{"formula": "In6Ga2Se5S3", "sg": "Pm", "case": "ε_biax = -0.8% in the (001) plane", "xc": "PBE+D3(BJ)", "unit-cell parameter a [Å]": 6.712, "lattice parameter b [Å]": 3.864, "lattice parameter c [Å]": 16.52, "ρ [g cm⁻³]": 5.112, "average nearest-neighbor distance ⟨dNN⟩ [Å]": 2.514, "shortest In nearest-neighbour distance [Å]": 2.511}
{"formula": "CaCo2O4", "sg": "Pnma", "experimental value": "a = 8.789, b = 2.901, c = 10.282 Å (powder X-ray diffraction, on the paper's own axes)", "xc": "PBE+U", "unit-cell parameter a [Å]": 8.851, "lattice parameter b [Å]": 2.927, "lattice parameter c [Å]": 10.34}
{"formula": "LaAgO3", "sg": "R-3c", "case": "input structure in space group R-3c", "xc": "DFT-r2SCAN", "unit-cell parameter a [Å]": 5.879, "lattice parameter c [Å]": 13.50, "ρ [g cm⁻³]": 7.268, "average nearest-neighbor distance ⟨dNN⟩ [Å]": 2.165, "minimum pair distance r_min around Ag sites [Å]": 2.112}
{"formula": "Mg3Pb5S7Se", "sg": "R3m", "case": "ε_biax = -0.8% in the (0001) plane", "xc": "DFT-r2SCAN", "unit-cell parameter a [Å]": 3.980, "lattice parameter c [Å]": 81.43, "ρ [g cm⁻³]": 6.300, "average nearest-neighbor distance ⟨dNN⟩ [Å]": 2.824, "shortest Mg nearest-neighbour distance [Å]": 2.662, "longest Mg bond length in the first coordination shell [Å]": 2.756}
{"formula": "Ba2CdSnH8", "sg": "P4mm", "case": "ε_biax = -3% in the (001) plane", "xc": "PBE+D3(BJ)", "unit-cell parameter a [Å]": 4.018, "lattice parameter c [Å]": 10.51, "ρ [g cm⁻³]": 5.029, "average nearest-neighbor distance ⟨dNN⟩ [Å]": 2.186, "shortest Ba nearest-neighbour distance [Å]": 2.543, "longest Ba bond length in the first coordination shell [Å]": 3.018}
{"formula": "EuY2Ni9Ga6", "sg": "P6/mmm", "xc": "PBE+U", "unit-cell parameter a [Å]": 9.057, "lattice parameter c [Å]": 3.875}
{"formula": "monoclinic BaBiO3", "sg": "C2/m", "experimental value": "a = 6.182, b = 6.136, c = 8.663 Å (monoclinic distorted perovskite, ceramic, 300 K, X-ray powder diffraction, on the paper's own axes); BaBiO3 (orthorhombic): density = 7.88 g/cm³", "xc": "DFT-r2SCAN", "unit-cell parameter a [Å]": 10.65, "lattice parameter b [Å]": 6.156, "lattice parameter c [Å]": 6.214, "ρ [g cm⁻³]": 7.881, "average nearest-neighbor distance ⟨dNN⟩ [Å]": 2.261, "β angle of the conventional unit cell [degrees]": 125.3}
{"formula": "LaNi2Si2", "sg": "I4/mmm", "experimental value": "a = 4.111, c = 9.69 Å (BaAl4 type)", "xc": "DFT-PBEsol", "unit-cell parameter a [Å]": 4.076, "lattice parameter c [Å]": 9.557, "ρ [g cm⁻³]": 6.536, "average nearest-neighbor distance ⟨dNN⟩ [Å]": 2.488}
{"formula": "NbSnS2Se2", "sg": "P-6m2", "case": "6 GPa", "xc": "PBE+D3(BJ)", "unit-cell parameter a [Å]": 3.432, "lattice parameter c [Å]": 11.40, "ρ [g cm⁻³]": 6.193, "average nearest-neighbor distance ⟨dNN⟩ [Å]": 2.572, "mean distance d_avg of the 6 nearest atoms from the Sn site [Å]": 2.567}
{"formula": "YNbO4", "sg": "I-4m2", "case": "-1% uniaxial strain along [110]", "experimental value": "unstrained YNbO4 (C2/c): density = 5.52 g/cm³", "xc": "DFT-PBEsol", "unit-cell parameter a [Å]": 3.984, "lattice parameter c [Å]": 10.97, "ρ [g cm⁻³]": 4.690, "average nearest-neighbor distance ⟨dNN⟩ [Å]": 2.006, "shortest Y nearest-neighbour distance [Å]": 2.141, "longest Y bond length in the first coordination shell [Å]": 2.141}
{"formula": "orthorhombic SiS2", "case": "8 GPa", "experimental value": "SiS2 (Ibam): a = 5.564 Å (structure determination, on the paper's own axes); SiS2 (Ibam) at ambient pressure: density = 2020 kg/m³ (298 K)", "xc": "PBE+D3(BJ)", "unit-cell parameter a [Å]": 5.123, "lattice parameter b [Å]": 8.039, "lattice parameter c [Å]": 5.352, "ρ [g cm⁻³]": 2.779, "average nearest-neighbor distance ⟨dNN⟩ [Å]": 2.113, "shortest Si nearest-neighbour distance [Å]": 2.113}
{"formula": "HfSn2SiO8", "sg": "Cmm2", "case": "-1.5% [010] uniaxial strain", "xc": "DFT-PBEsol", "unit-cell parameter a [Å]": 6.547, "lattice parameter b [Å]": 6.471, "lattice parameter c [Å]": 6.200, "ρ [g cm⁻³]": 7.232, "average nearest-neighbor distance ⟨dNN⟩ [Å]": 1.904, "shortest Si nearest-neighbour distance [Å]": 1.806}
{"formula": "TiNbMoSi6", "sg": "P2", "case": "+2.25% biaxial strain in the (001) plane", "xc": "DFT-r2SCAN", "unit-cell parameter a [Å]": 4.814, "lattice parameter b [Å]": 6.652, "lattice parameter c [Å]": 4.715, "ρ [g cm⁻³]": 5.174, "average nearest-neighbor distance ⟨dNN⟩ [Å]": 2.580, "shortest Ti nearest-neighbour distance [Å]": 2.608}
{"formula": "Sr2HfSnO6", "sg": "P4/mmm", "xc": "DFT (LDA)", "unit-cell parameter a [Å]": 5.709, "lattice parameter c [Å]": 4.061, "ρ [g cm⁻³]": 7.131, "average nearest-neighbor distance ⟨dNN⟩ [Å]": 2.187, "shortest O nearest-neighbour distance [Å]": 2.015, "longest O bond length in the first coordination shell [Å]": 2.031}
{"formula": "ThPd2Si2", "sg": "I4/mmm", "xc": "DFT-r2SCAN", "unit-cell parameter a [Å]": 4.219, "lattice parameter c [Å]": 10.02, "ρ [g cm⁻³]": 9.328, "average nearest-neighbor distance ⟨dNN⟩ [Å]": 2.585, "shortest Si nearest-neighbour distance [Å]": 2.368, "longest Si bond length in the first coordination shell [Å]": 2.489}
{"formula": "In5Ga3Te8", "sg": "C2", "xc": "DFT-PBEsol", "unit-cell parameter a [Å]": 11.57, "lattice parameter b [Å]": 6.961, "lattice parameter c [Å]": 11.66, "ρ [g cm⁻³]": 6.380, "average nearest-neighbor distance ⟨dNN⟩ [Å]": 2.808, "β angle of the conventional unit cell [degrees]": 90.28}
{"formula": "1T-PtSe2", "sg": "P-3m1", "experimental value": "a = 3.72, c = 5.06 Å (CdI2 type (C6)), density = 9.53 g/cm³", "xc": "PBE+D3(BJ)", "unit-cell parameter a [Å]": 3.773, "lattice parameter c [Å]": 4.806, "ρ [g cm⁻³]": 9.894, "average nearest-neighbor distance ⟨dNN⟩ [Å]": 2.526}
{"formula": "Sb2Se2Te", "sg": "R3m", "case": "ε_biax = +1.5% in the (0001) plane", "experimental value": "unstrained Sb2Se2Te (R3m): a = 4.112, c = 29.495 Å (diffraction)", "xc": "PBE+D3(BJ)", "unit-cell parameter a [Å]": 4.169, "lattice parameter c [Å]": 28.14, "ρ [g cm⁻³]": 6.225, "average nearest-neighbor distance ⟨dNN⟩ [Å]": 2.923, "shortest Sb nearest-neighbour distance [Å]": 2.839, "longest Sb bond length in the first coordination shell [Å]": 3.020}
{"formula": "K2CdSiSe4", "sg": "I-4", "xc": "DFT-PBE", "unit-cell parameter a [Å]": 7.540, "lattice parameter c [Å]": 8.773, "ρ [g cm⁻³]": 3.559, "average nearest-neighbor distance ⟨dNN⟩ [Å]": 2.624, "shortest Se nearest-neighbour distance [Å]": 2.304, "longest Se bond length in the first coordination shell [Å]": 2.304}
{"formula": "CsCl-type CoAl", "experimental value": "a = 2.86 Å, density = 6.14 g/cm³ (B2, from lattice parameters)", "xc": "DFT-PBEsol", "unit-cell parameter a [Å]": 2.820, "ρ [g cm⁻³]": 6.359, "average nearest-neighbor distance ⟨dNN⟩ [Å]": 2.443}
{"formula": "HfW2CN2", "sg": "P3m1", "case": "6 GPa", "xc": "DFT-r2SCAN", "unit-cell parameter a [Å]": 3.048, "lattice parameter c [Å]": 7.906, "ρ [g cm⁻³]": 15.30, "average nearest-neighbor distance ⟨dNN⟩ [Å]": 2.160, "shortest Hf nearest-neighbour distance [Å]": 2.203, "longest Hf bond length in the first coordination shell [Å]": 2.225}
{"formula": "InGaN2", "sg": "P3m1", "case": "at 4 GPa", "xc": "DFT-PBE", "unit-cell parameter a [Å]": 3.360, "lattice parameter c [Å]": 5.511, "ρ [g cm⁻³]": 6.549, "average nearest-neighbor distance ⟨dNN⟩ [Å]": 1.999, "shortest In nearest-neighbour distance [Å]": 2.105, "longest In bond length in the first coordination shell [Å]": 2.172}
{"formula": "ZnSiN2", "sg": "P-6m2", "xc": "DFT-PBEsol", "unit-cell parameter a [Å]": 3.319, "lattice parameter c [Å]": 4.212, "ρ [g cm⁻³]": 5.021, "average nearest-neighbor distance ⟨dNN⟩ [Å]": 1.916}
{"formula": "SnGe2Si3N8", "sg": "Pm", "case": "-2% [100] uniaxial strain", "xc": "DFT-PBEsol", "unit-cell parameter a [Å]": 7.771, "lattice parameter b [Å]": 3.050, "lattice parameter c [Å]": 8.000, "ρ [g cm⁻³]": 4.587, "average nearest-neighbor distance ⟨dNN⟩ [Å]": 1.774, "shortest Sn nearest-neighbour distance [Å]": 1.955}
{"formula": "GaAlN2", "sg": "P3m1", "xc": "DFT-PBE", "unit-cell parameter a [Å]": 3.172, "lattice parameter c [Å]": 15.42, "ρ [g cm⁻³]": 4.624, "average nearest-neighbor distance ⟨dNN⟩ [Å]": 1.924, "shortest Ga nearest-neighbour distance [Å]": 1.947, "longest Ga bond length in the first coordination shell [Å]": 1.986}
{"formula": "ScNb2Co5B2", "sg": "Cmmm", "xc": "DFT-PBE", "unit-cell parameter a [Å]": 12.16, "lattice parameter b [Å]": 12.30, "lattice parameter c [Å]": 3.135}
{"formula": "FeSn2", "sg": "Fmmm", "xc": "DFT-PBEsol", "unit-cell parameter a [Å]": 5.250, "lattice parameter b [Å]": 9.096, "lattice parameter c [Å]": 9.114, "ρ [g cm⁻³]": 8.951, "average nearest-neighbor distance ⟨dNN⟩ [Å]": 2.705, "shortest Fe nearest-neighbour distance [Å]": 2.625}
{"formula": "In4As3Sb", "sg": "Amm2", "xc": "DFT-PBE", "unit-cell parameter a [Å]": 4.443, "lattice parameter b [Å]": 8.894, "lattice parameter c [Å]": 12.57, "ρ [g cm⁻³]": 5.388, "average nearest-neighbor distance ⟨dNN⟩ [Å]": 2.695}
{"formula": "Tl2Ge2Cl3Br3", "sg": "P-4m2", "case": "1.5 GPa", "xc": "DFT-PBEsol", "unit-cell parameter a [Å]": 5.180, "lattice parameter c [Å]": 10.36, "ρ [g cm⁻³]": 5.374, "average nearest-neighbor distance ⟨dNN⟩ [Å]": 2.780, "shortest Cl nearest-neighbour distance [Å]": 2.503, "longest Cl bond length in the first coordination shell [Å]": 2.590}
{"formula": "Ta2V2Ni2B", "sg": "I-4m2", "xc": "DFT-PBE", "unit-cell parameter a [Å]": 8.097, "lattice parameter c [Å]": 11.31}
{"formula": "AlNi", "sg": "R-3m", "case": "ε_biax = +1.5% in the (0001) plane", "experimental value": "unstrained AlNi (Pm-3m): density = 5.86 g/cm³", "xc": "DFT-PBEsol", "unit-cell parameter a [Å]": 2.742, "lattice parameter c [Å]": 11.49, "ρ [g cm⁻³]": 5.706, "average nearest-neighbor distance ⟨dNN⟩ [Å]": 2.485, "shortest Al nearest-neighbour distance [Å]": 2.485, "longest Al bond length in the first coordination shell [Å]": 2.742}
{"formula": "Cu2BiS3", "sg": "P21/c", "xc": "DFT-PBEsol", "unit-cell parameter a [Å]": 6.812, "lattice parameter b [Å]": 6.583, "lattice parameter c [Å]": 12.84, "ρ [g cm⁻³]": 5.705, "average nearest-neighbor distance ⟨dNN⟩ [Å]": 2.263, "β angle of the conventional unit cell [degrees]": 119.1}